magnesium nickel oxide (Mg<sub>2</sub>NiO<sub>3</sub>) (space group #164), neutral vacant O site (Va<sub>O</sub>) (next to 3 Mg and 3 Ni), 54-atom simulation cell; r2SCAN+rVV10; calculated widest gap near the Fermi level 1.409 eV; calculated gap between filled and empty levels 0.000 eV
Sr2CuCrO3S (space group P4/nmm), Ni substituting for Cu, 12.5% Ni; EV93 (remark: doubtful: the moment doesn't fit the electron count, so bands are partly filled on this k-mesh); calculated widest gap near the Fermi level 0.656 eV; calculated gap between filled and empty levels 0.000 eV
Al<sub>2</sub>Na<sub>2</sub>SSe<sub>3</sub> (space group #5), Sn substituting for Al (Sn<sub>Al</sub>), 1-in-8 replacement; hybrid DFT (HSE06); calculated widest gap near the Fermi level 1.454 eV; calculated gap between filled and empty levels 0.640 eV; net spin moment of the cell 1 μB; largest spin moment on one atom 0.183 μB
ferric phosphate (FePO<sub>4</sub>) (space group #20), Mn substituting for Fe (Mn<sub>Fe</sub>), 1-in-4 replacement; DD-RSH-CAM (remark: not the ground state); calculated widest gap near the Fermi level 6.532 eV; calculated gap between filled and empty levels 6.532 eV; net spin moment of the cell 19 μB; largest spin moment on one atom 4.318 μB
AuRbS<sub>2</sub>O<sub>8</sub> (space group #2), neutral vacant O site (Va<sub>O</sub>) (site 1 of 4), 36-atom simulation cell; hybrid DFT (HSE06); calculated widest gap near the Fermi level 3.500 eV; calculated gap between filled and empty levels 3.500 eV
RbCsTeF<sub>6</sub> (space group #143), neutral vacant F site (Va<sub>F</sub>) (4-fold site), 27-atom simulation cell; hybrid DFT (HSE06); calculated widest gap near the Fermi level 2.330 eV; calculated gap between filled and empty levels 2.330 eV; net spin moment of the cell 1 μB; largest spin moment on one atom 0.235 μB
francium tin bromide (FrSnBr<sub>3</sub>) (space group #221), neutral vacant Fr site (Va<sub>Fr</sub>), 35-atom simulation cell; hybrid DFT (HSE06); calculated widest gap near the Fermi level 0.943 eV; calculated gap between filled and empty levels 0.000 eV
ThCs<sub>2</sub>H<sub>2</sub>S<sub>4</sub> (space group #2), Se substituting for S (Se<sub>S</sub>) (next to 2 Th), 1-in-16 replacement; r2SCAN+D4; calculated widest gap near the Fermi level 2.930 eV; calculated gap between filled and empty levels 2.930 eV
Y3PO3 (space group P-1); DFT (PBEsol); calculated widest gap near the Fermi level 1.276 eV; calculated gap between filled and empty levels 1.276 eV
disodium chromate (Na<sub>2</sub>CrO<sub>4</sub>) (space group #121), neutral vacant Cr site (Va<sub>Cr</sub>), 28-atom simulation cell; GW (G0W0 from r2SCAN); calculated widest gap near the Fermi level 5.528 eV; calculated gap between filled and empty levels 5.528 eV
plumboselite (Pb<sub>3</sub>SeO<sub>5</sub>), Te substituting for Se (Te<sub>Se</sub>), 1-in-4 replacement; hybrid DFT (HSE06); calculated widest gap near the Fermi level 3.474 eV; calculated gap between filled and empty levels 3.474 eV
yttrium scandium indium nitride (Y<sub>2</sub>ScInN<sub>4</sub>) (space group #25), neutral In self-interstitial (In<sub>i</sub>), 32-atom simulation cell; DFT (PBEsol); calculated widest gap near the Fermi level 0.881 eV; calculated gap between filled and empty levels 0.000 eV
Nb<sub>3</sub>Sb<sub>2</sub>Te<sub>5</sub> (space group #217), Sn substituting for Sb (Sn<sub>Sb</sub>), 1-in-8 replacement; B3LYP; calculated widest gap near the Fermi level 0.963 eV; calculated gap between filled and empty levels 0.000 eV; net spin moment of the cell 1 μB; largest spin moment on one atom 0.188 μB
scandium indium gallium nitride (Sc<sub>2</sub>In<sub>3</sub>GaN<sub>6</sub>) (space group #12), neutral In antisite on the Sc site (In<sub>Sc</sub>), 36-atom simulation cell; rMS-RPBEl (remark: doubtful: the cells may differ in a second way, such as a distortion that only some of them made, so their differences needn't come from the stated change); calculated widest gap near the Fermi level 0.594 eV; calculated gap between filled and empty levels 0.594 eV
copper indium tin sulfide (CuInSnS<sub>4</sub>) (space group #74), Te substituting for S (Te<sub>S</sub>) (next to 1 Cu, 2 In and 1 Sn), 1-in-16 replacement; hybrid DFT (HSE06); calculated widest gap near the Fermi level 0.841 eV; calculated gap between filled and empty levels 0.841 eV; vs experimental value: undoped CuInSnS4 (alloy, Fd-3m): band gap = 1.52 eV (UV-vis-NIR spectroscopy)
clinopyroxene cobalt metagermanate; r2SCAN+rVV10; calculated widest gap near the Fermi level 0.843 eV; calculated gap between filled and empty levels 0.843 eV